Computed values

CdSbSe2Cl in C2/m, monoclinic was studied in SOGGA, where its E_form equals -0.54 eV/atom. Mg2TlAl2 in P2/m, monoclinic was studied in TM (remark: doubtful), where its mean density of states in a window of roughly ±0.2 eV centred on EF equals 0.357 states/eV per atom. Within r2SCAN meta-GGA, PbCd2STe2 in Imm2 is found to have a cell length a of 4.489 Å, a b-axis length of 4.778 Å, a cell length c of 19.75 Å, a D_calc of 5.638 g/cm^3 and an average nearest-neighbor distance of 2.759 Å. Within HSE03, Sr2Ni6Sn in C2/m, monoclinic (uniaxial strain ε = +1% along [100]) is found to have a mean density of states in a window of roughly ±0.2 eV centred on EF of 0.358 states/eV per atom, a strain energy per atom of 0.280 meV atom⁻¹ and a tension-positive uniaxial stress of 0.380 GPa. Be4FeSi in F-43m, cubic was studied in PET-OMat-S (machine-learned potential), where its isotropic aggregate VP equals 9.861 km/s, its transverse elastic wave velocity in the polycrystal equals 6.433 km/s and its θD from elastic constants equals 1034 K. Within SevenNet-l3i5+D3(BJ) (machine-learned potential), YOI (yttrium oxide iodide) in R-3m, rhombohedral ((0001)-plane biaxial strain: +2.4%) is found to have a V/N of 23.9 Å3/atom. Zn5Se4Te in Immm was studied in r2SCAN meta-GGA, where its E_form equals -0.46 eV/atom. Within mTASK, wolframite-type nickel(II) molybdate in P2/c, monoclinic (at 5 gigapascals) is found to have a maximum atom-resolved spin moment of 1.722 Bohr magnetons. In the lab, NiMoO4 (C2/m) at ambient pressure shows an ordered moment of 1.45 μB (for Ni, 1.5 K, neutron powder diffraction). Within DFT (PBEsol), FeRhPd2 in P4/mmm, tetragonal (120° spiral magnetic order) is found to have a mean density of states in a window of roughly ±0.4 eV centred on EF of 1.141 states/eV per atom and a maximum atom-resolved spin moment of 3.107 Bohr magnetons. Within r2SCAN meta-GGA, Ba2BiI in P4/mmm, tetragonal is found to have a lowest optical-branch frequency at the BZ center (negative for an imaginary mode) of 33.16 cm^-1. Within BEEF-vdW, Co3Pt in I4/mmm, tetragonal ([001] axis strained by -4.5%, remaining dimensions unchanged) is found to have a computed band-gap energy of 0.00 eV. Rb2MgPo2 in Ibam was studied in DFT (PBEsol), where its V/N equals 42.7 Å3/atom. UAgSb2 in P4/nmm was studied in BEEF-vdW, where its magnetic moment equals 0.65 μ_B/atom. TaNi2Al2Ge in I4/mmm, tetragonal was studied in MS0, where its mean density of states in a window of roughly ±0.4 eV centred on EF equals 0.313 states/eV per atom. Within PET-MAD-S 1.6 (machine-learned potential), NbSn2 in I4/mmm, tetragonal is found to have a relative total energy (Fddd phase taken as zero) of 113.7 meV atom⁻¹. Within r2SCAN meta-GGA, HfZrTiRuN4 in P2/m, monoclinic ((001)-plane biaxial strain: +1.5%) is found to have a longest Ru bond length in the first coordination shell of 2.213 Å and an out-of-plane strain ε⊥ for the (001) orientation of -1.471 %. PbNi2Br6 in P-31m was studied in r2SCAN+rVV10, where its hole effective mass mh* harmonically averaged over directions equals 1.992 m_e, its Hill shear modulus equals 7.94 GPa, its modulus of elasticity (Hill average) equals 21.27 GPa, its C11 equals 64.07 GPa, its C12 equals 24.53 GPa and its C13 equals 7.42 GPa. Within DFT (PBEsol), CaCu6Ga2 in P4/mmm, tetragonal is found to have a mean density of states in a window of roughly ±0.2 eV centred on EF of 0.359 states/eV per atom. Within MS1, NbIr2Al in Fm-3m is found to have an E_form of -0.55 eV/atom. chi-WCo3 ((0001)-plane biaxial strain: +1.2%) was studied in HSE06 hybrid DFT, where its magnetic moment equals 0.65 μ_B/atom. ScRe5 in C2/m, monoclinic was studied in DFT-LDA (remark: doubtful: it includes the strain energy of another functional's geometry), where its E_form equals 0.07 eV/atom. ε-bismuth trioxide (uniaxial strain ε = +1% along [100]) was studied in SevenNet-0+D3(BJ) (machine-learned potential), where its strain energy per atom equals 0.160 meV atom⁻¹ and its tension-positive uniaxial stress equals 0.289 GPa. Within DFT-LDA, Sc2Cu9Ga in P4/mmm, tetragonal is found to have a mean density of states in a window of roughly ±0.4 eV centred on EF of 0.549 states/eV per atom. Within r2SCAN-L, Ag2Zn5Al in Pbam, orthorhombic (remark: doubtful: it includes the strain energy of another functional's geometry) is found to have a relative total energy (I4/mmm phase taken as zero) of -4.31 meV atom⁻¹.